Computed values

Calculations on InSe (space group P3m1) with r²SCAN+rVV10 yield a shear modulus of 11 GPa and a modulus of elasticity of 28 GPa.
Calculations on Mn2RuSn (space group I-4m2) with r²SCAN yield a shear modulus of 71 GPa and a modulus of elasticity of 182 GPa.
With r²SCAN+rVV10, we obtain for Cs3Al11O18 (space group P2_1/m) a shear modulus of 37 GPa and a modulus of elasticity of 98 GPa.
Calculations on SnTe (space group Ama2) with r²SCAN+rVV10 yield a shear modulus of 15 GPa and a modulus of elasticity of 37 GPa. In experiments on SnTe (Fm-3m), the shear modulus is 20.8 GPa (isotropic average of measured elastic constants) and the Young's modulus is 51.2 GPa (ultrasonic pulse echo).